Calculated properties

According to DD-RSH-CAM, cadmium substituting for zinc (Cd_{Zn}) (site 2 of 4) in BeZn₇Te₈ (beryllium zinc telluride) (No. 38) (1 in 14) has a calculated largest energy gap near the Fermi level of 2.678 eV and a calculated energy of the lowest unoccupied state relative to the highest occupied state of 2.678 eV.
According to GGA-PBEsol, a neutral Sc vacancy (site 5 of 6) in Sc6InAlN8 (Cm) (32-atom cell) has a calculated largest energy gap near the Fermi level of 1.048 eV and a calculated energy of the lowest unoccupied state relative to the highest occupied state of 0.000 eV.
According to HSE, neutral antisite selenium on the sulfur sublattice (Se_{S}) (site 2 of 5) in Pb₅Sn₂S₅Se₂ (No. 8) (42-atom cell) has a calculated largest energy gap near the Fermi level of 0.414 eV and a calculated energy of the lowest unoccupied state relative to the highest occupied state of 0.414 eV.
According to LMBJ, zinc substituting for indium (Zn_{In}) (site 1 of 5) in In₅GaP₅As (No. 8) (1 in 15) has a calculated largest energy gap near the Fermi level of 1.395 eV and a calculated energy of the lowest unoccupied state relative to the highest occupied state of 0.000 eV.
At the HSE level, aluminum substituting for gallium (Al_{Ga}) (site 1 of 2) in YSc₂Ga₃N₆ (yttrium scandium gallium nitride) (No. 12) (1 in 9) shows a calculated largest energy gap near the Fermi level of 2.540 eV and a calculated energy of the lowest unoccupied state relative to the highest occupied state of 2.540 eV.
At the HSE level, Pt15SbS16 (C2) shows a calculated largest energy gap near the Fermi level of 0.542 eV and a calculated energy of the lowest unoccupied state relative to the highest occupied state of 0.000 eV.
At the HSE level, a neutral selenium vacancy (V_{Se}) (site 2 of 2) in MgCd₄S₃Se₂ (No. 1) (30-atom cell) shows a calculated largest energy gap near the Fermi level of 1.995 eV and a calculated energy of the lowest unoccupied state relative to the highest occupied state of 1.995 eV.
At the GGA-PBEsol level, neutral antisite zinc on the cadmium sublattice (Zn_{Cd}) (site 2 of 2) in Mg₂Cd₂Zn₃S₇ (magnesium cadmium zinc sulfide) (No. 1) (28-atom cell) shows a calculated largest energy gap near the Fermi level of 1.964 eV and a calculated energy of the lowest unoccupied state relative to the highest occupied state of 1.964 eV.
At the r²SCAN level, phosphorus substituting for oxygen (P_{O}) (site 15 of 15) in Al₁₀Ge₂O₁₉ (No. 36) (1 in 38) shows a calculated largest energy gap near the Fermi level of 1.015 eV.
At the evGW0@PBEsol level, 2H-GaS shows a calculated largest energy gap near the Fermi level of 2.460 eV and a calculated energy of the lowest unoccupied state relative to the highest occupied state of 2.460 eV. As measured, it has a band gap of 2.5 eV.
At the HSE06+D3(BJ) level, MgCd₃Sn₂O₆ (magnesium cadmium tin oxide) (No. 6) shows a calculated largest energy gap near the Fermi level of 1.485 eV and a calculated energy of the lowest unoccupied state relative to the highest occupied state of 1.485 eV.
According to HSE12, a neutral bromine vacancy (V_{Br}) in a sheet of ScOBr (24-atom cell) has a calculated largest energy gap near the Fermi level of 3.462 eV, a calculated energy of the lowest unoccupied state relative to the highest occupied state of 1.573 eV, a M_tot per cell of 1 Bohr magnetons and a largest on-site spin moment of 0.124 Bohr magnetons.
According to GGA-PBEsol, Ru substituting for Cu in chalcopyrite CuBSe2 (I-42d) (1 in 8) (remark: doubtful) has a calculated largest energy gap near the Fermi level of 0.477 eV.
According to DSH, neutral antisite sulfur on the tellurium sublattice (S_{Te}) (site 2 of 3) in BaAg₂SiSTe₃ (No. 1) (32-atom cell) has a calculated largest energy gap near the Fermi level of 1.585 eV and a calculated energy of the lowest unoccupied state relative to the highest occupied state of 1.585 eV.
According to r²SCAN, scandium substituting for aluminum (Sc_{Al}) in AlN (aluminum nitride) (No. 136) (1 in 32) has a calculated largest energy gap near the Fermi level of 4.371 eV and a calculated energy of the lowest unoccupied state relative to the highest occupied state of 4.371 eV. Experimentally, undoped AlN (adamantine, P63mc) has a band gap of 6.2 eV (300 K).
According to r2SCAN+rVV10, orthorhombic antiperovskite Sr₃SiO has a calculated largest energy gap near the Fermi level of 0.577 eV and a calculated energy of the lowest unoccupied state relative to the highest occupied state of 0.577 eV. Measurements on it find a band gap of 0.84 eV (powder, diffuse reflectance).
According to HSE, Cd4Zn2STe5 (Cm) has a calculated largest energy gap near the Fermi level of 1.472 eV and a calculated energy of the lowest unoccupied state relative to the highest occupied state of 1.472 eV.
According to SCAN+rVV10, CdHgZn₆Se₈ (cadmium mercury zinc selenide) (No. 111) has a calculated largest energy gap near the Fermi level of 1.182 eV and a calculated energy of the lowest unoccupied state relative to the highest occupied state of 1.182 eV.
According to GGA-PBEsol, a neutral Hg vacancy in Cd2HgSe3 (P21) (24-atom cell) has a calculated largest energy gap near the Fermi level of 0.372 eV and a calculated energy of the lowest unoccupied state relative to the highest occupied state of 0.000 eV.
At the r²SCAN level, phosphorus substituting for oxygen (P_{O}) in β-BeO (1 in 16) shows a calculated largest energy gap near the Fermi level of 3.744 eV and a calculated energy of the lowest unoccupied state relative to the highest occupied state of 1.231 eV. As measured, undoped BeO (wurtzite, P63mc) has a band gap of 10.59 eV.
According to HSE, sulfur substituting for oxygen (S_{O}) (site 3 of 3) in SrTeO₃ (No. 14) (1 in 24) has a calculated largest energy gap near the Fermi level of 4.646 eV and a calculated energy of the lowest unoccupied state relative to the highest occupied state of 4.646 eV.
At the LAK level, KScIn₂Br₆ (potassium scandium indium bromide) (No. 146) shows a calculated largest energy gap near the Fermi level of 2.877 eV and a calculated energy of the lowest unoccupied state relative to the highest occupied state of 2.877 eV.
At the HSE level, titanium substituting for zinc (Ti_{Zn}) (site 2 of 2) in Zn₃V₂O₈ (zinc vanadium oxide) (No. 64) (1 in 6) (remark: doubtful) shows a calculated largest energy gap near the Fermi level of 1.897 eV. In experiments on undoped Zn3V2O8 (Cmce), the band gap is 2.96 eV (powder, UV-vis absorption edge with integrating sphere).
According to HISS+SOC, bismuth substituting for antimony (Bi_{Sb}) in Ag₃SbSe₃ (No. 148) (1 in 4) has a calculated largest energy gap near the Fermi level of 1.137 eV and a calculated energy of the lowest unoccupied state relative to the highest occupied state of 1.137 eV.
According to HSE, TaIrSi (tantalum iridium silicide) (No. 216) has a calculated largest energy gap near the Fermi level of 1.451 eV and a calculated energy of the lowest unoccupied state relative to the highest occupied state of 1.451 eV.
At the HSE06+D3 level, BiTeO₃I (No. 14) shows a calculated largest energy gap near the Fermi level of 3.422 eV and a calculated energy of the lowest unoccupied state relative to the highest occupied state of 3.422 eV.
At the HSE level, BiNbO4 (P-1) shows a calculated largest energy gap near the Fermi level of 3.958 eV and a calculated energy of the lowest unoccupied state relative to the highest occupied state of 3.958 eV. In experiments on it, the band gap is 3.36 eV (powder, diffuse reflectance).
At the HSE level, cadmium substituting for indium (Cd_{In}) (site 1 of 3) in Ag₃In₂GaSe₆ (silver indium gallium selenide) (No. 5) (1 in 4) (remark: doubtful: the k-mesh, or the interpolation on it, may be too coarse) shows a calculated largest energy gap near the Fermi level of 1.054 eV.
According to HSE, P substituting for Se in Zn7S4Se3 (R3) (1 in 6) has a calculated largest energy gap near the Fermi level of 2.618 eV and a calculated energy of the lowest unoccupied state relative to the highest occupied state of 0.000 eV.
At the ωB97X level, Si substituting for Ge (site 2 of 2) in CdZnGe2As4 (I-4) (1 in 8) shows a calculated largest energy gap near the Fermi level of 4.660 eV and a calculated energy of the lowest unoccupied state relative to the highest occupied state of 4.660 eV.
According to HSE06+SOC, Al substituting for Sn in LiSnBr3 (R3c) (1 in 8) has a calculated largest energy gap near the Fermi level of 2.056 eV, a calculated energy of the lowest unoccupied state relative to the highest occupied state of 2.056 eV, a M_tot per cell of 0.998 Bohr magnetons, a largest on-site spin moment of 0.267 Bohr magnetons and a maximum absolute site-resolved orbital moment m_orb of 0.002 Bohr magnetons.
According to GGA-PBEsol, a neutral In-on-Al antisite in InGaAlN3 (P63mc) (48-atom cell) has a calculated largest energy gap near the Fermi level of 0.857 eV and a calculated energy of the lowest unoccupied state relative to the highest occupied state of 0.857 eV.